When Ba3InS4Cl (I4/mcm) is measured, a = 8.361, c = 14.381 Å (296 K, diffraction). With r2SCAN0, we obtain for Ba$_{3}$InS$_{4}$Cl (I4/mcm) a lattice constant a of 8.391 Å and a cell parameter along the c axis of 14.439 Å.
In experiments on PbBrF (P4/nmm), a = 4.188, c = 7.605 Å (tetragonal). Calculations on PbBrF (P4/nmm) with r²SCAN yield a lattice constant a of 4.177 Å and a cell parameter along the c axis of 7.746 Å.
With SCAN, we obtain for K$_{2}$CuIn$_{3}$Se$_{6}$ (C2/c) a lattice constant a of 11.518 Å, a cell length b of 11.531 Å, a cell parameter along the c axis of 21.326 Å and a lattice parameter β of 97.87 deg.
In experiments on V2O3 (R-3c), a = 4.952, c = 14.003 Å (corundum, single crystal, metallic phase). With r2SCAN+D3, we obtain for rhombohedral V$_{2}$O$_{3}$ a lattice constant a of 4.937 Å and a cell parameter along the c axis of 13.928 Å.
In the lab, ScPO4 (I41/amd) shows a = 6.574, c = 5.791 Å (diffraction). Calculations on zircon-type ScPO$_{4}$ with vdW-DF-cx yield a lattice constant a of 6.586 Å and a cell parameter along the c axis of 5.800 Å.
Measurements on AgAlSe2 (I-42d) find a = 5.95, c = 10.75 Å (chalcopyrite). Calculations on chalcopyrite AgAlSe$_{2}$ with r²SCAN yield a lattice constant a of 6.003 Å and a cell parameter along the c axis of 10.910 Å.
As measured, Ni3Si (Pm-3m) has a = 3.505 Å (β1, L1_2, phase stable below 1040 C). Calculations on L12 Ni$_{3}$Si with rev-vdW-DF2 yield a lattice constant a of 3.491 Å.
Experimentally, TiAu (P4/nmm) has a = 3.335, c = 6.028 Å. With PBEsol, we obtain for B11 TiAu (P4/nmm) a lattice constant a of 3.306 Å and a cell parameter along the c axis of 6.011 Å.
In the lab, Na2SO3 (P-3) shows a = 5.44, c = 6.13 Å (G3_2). With vdW-DF3-opt2, we obtain for Na$_{2}$SO$_{3}$ (P-3) a lattice constant a of 5.463 Å and a cell parameter along the c axis of 6.057 Å.
In experiments on Ta (Im-3m), a = 3.3 Å (bcc, 298 K). With B3LYP, we obtain for body-centered cubic Ta a lattice constant a of 3.331 Å.
Experiment gives Mn3Ta2O8 (I41/a) a = 11.213, c = 9.772 Å (tetragonal anion-deficient fluorite-related, single crystal, 100 K, single-crystal XRD). Calculations on Mn$_{3}$Ta$_{2}$O$_{8}$ (I4$_{1}$/a) with PBE+U yield a lattice constant a of 11.432 Å and a cell parameter along the c axis of 9.953 Å.
Experimentally, V3Si (Pm-3n) has a = 4.728 Å (A15). With r2SCANh, we obtain for A15 V$_{3}$Si (Pm-3n) a lattice constant a of 4.661 Å.
When NbSi2 (P6222) is measured, a = 4.795, c = 6.589 Å (CrSi2 type). Calculations on C40 NbSi$_{2}$ with SCAN yield a lattice constant a of 4.794 Å and a cell parameter along the c axis of 6.562 Å.
In the lab, TiBe12 (I4/mmm) shows a = 7.36, c = 4.195 Å (ThMn12 type). With vdW-DF-cx, we obtain for TiBe12 (I4/mmm) a lattice constant a of 7.333 Å and a cell parameter along the c axis of 4.166 Å.
As measured, FeTe (P4/nmm) has a = 3.829, c = 6.288 Å (C38). With optB88-vdW, we obtain for PbO-type FeTe a lattice constant a of 3.751 Å and a cell parameter along the c axis of 6.524 Å.
When CrCl2 (Pnnm) is measured, a = 5.957, b = 6.621, c = 3.48 Å (diffraction, on the paper's own axes). With r2SCAN+D3, we obtain for CrCl$_{2}$ (Pnnm) (remark: D3 may have made this false) a lattice constant a of 5.888 Å, a cell length b of 6.557 Å and a cell parameter along the c axis of 3.437 Å.